First-principles data

BCr$_{3}$O$_{6}$ (space group Pnma, No. 62)
functional: r²SCAN
calculated band gap E$_{g}$: 2.29 eV

diarsenic trioxide (space group P2$_{1}$, No. 4)
functional: DD-r²SCANH with spin-orbit coupling
calculated band gap E$_{g}$: 5.74 eV
experimental value: As2O3 (phase not stated): band gap 4.0 eV (approximate value)

CrHg$_{11}$Mg$_{4}$S$_{16}$ (space group I-42m, No. 121)
functional: r²SCAN+rVV10
calculated band gap E$_{g}$: 0.12 eV

I$_{2}$S$_{2}$V (space group P-1, No. 2)
functional: HSE06
calculated band gap E$_{g}$: 1.97 eV

Ba$_{24}$Cr$_{7}$MoO$_{48}$ (space group Cm, No. 8)
functional: HSE06
calculated band gap E$_{g}$: 1.88 eV

K$_{2}$NiP$_{2}$ (space group Cmcm, No. 63)
functional: HSE06
calculated band gap E$_{g}$: 1.84 eV

Mg8Cd15SnSe16S8 (space group P1)
functional: HSEsol
calculated band gap E$_{g}$: 1.31 eV

BiCa$_{2}$ (space group I4/mmm, No. 139)
functional: r²SCAN+rVV10
calculated band gap E$_{g}$: 0.14 eV

hexagonal dinickel phosphide
functional: r²SCAN
calculated band gap E$_{g}$: 0.00 eV
experimental value: band gap 0 eV (metallic, no gap)

Li$_{3}$MnN$_{3}$Sr (space group R-3, No. 148)
functional: r²SCAN
calculated band gap E$_{g}$: 1.39 eV
experimental value: band gap 1.11 eV (powder, diffuse reflectance)

AlAsSZn (space group Pmn2$_{1}$, No. 31)
functional: HSE06
calculated band gap E$_{g}$: 2.56 eV

HoAgTe2 (space group P-421m)
functional: HSE06
remark: 4f levels left out
calculated band gap E$_{g}$: 1.40 eV

Rh$_{4}$Sn$_{5}$ (space group P-4c2, No. 116)
functional: HSE06
calculated band gap E$_{g}$: 0.00 eV

Ba$_{2}$O$_{16}$Zr$_{7}$ (space group R-3, No. 148)
functional: DD-RSH-CAM with spin-orbit coupling
calculated band gap E$_{g}$: 6.49 eV

Bi$_{2}$Mg$_{2}$Sr (space group P-3m1, No. 164)
functional: HSE06
calculated band gap E$_{g}$: 1.06 eV

sanbornite (barium disilicate)
functional: r²SCAN
calculated band gap E$_{g}$: 5.50 eV

Au$_{8}$BaSn$_{3}$Sr$_{2}$ (space group Pnnm, No. 58)
functional: r²SCAN
calculated band gap E$_{g}$: 0.00 eV

BRh$_{3}$Sb (space group P6$_{3}$/mmc, No. 194)
functional: r²SCAN
calculated band gap E$_{g}$: 0.00 eV

ordered Cs$_{1.75}$Rb$_{0.25}$HgGeTe$_{4}$ (space group F222, No. 22)
functional: HSEsol
calculated band gap E$_{g}$: 1.15 eV

AgAl$_{8}$CuGa$_{2}$S$_{16}$ (space group I-4m2, No. 119)
functional: HSE06
calculated band gap E$_{g}$: 2.88 eV

AsK (space group P2$_{1}$2$_{1}$2$_{1}$, No. 19)
functional: HSE06
calculated band gap E$_{g}$: 1.34 eV

rubidium diselenite (space group P1, No. 1)
functional: HSE06
calculated band gap E$_{g}$: 4.88 eV

monoclinic Gd$_{2}$MoO$_{6}$
functional: HSE06
calculated band gap E$_{g}$: 3.40 eV
experimental value: band gap 3.28 eV (powder, absorption edge from reflection spectrum)

In$_{8}$Sc$_{7}$Se$_{16}$V (space group C2/m, No. 12)
functional: HSEsol
calculated band gap E$_{g}$: 0.00 eV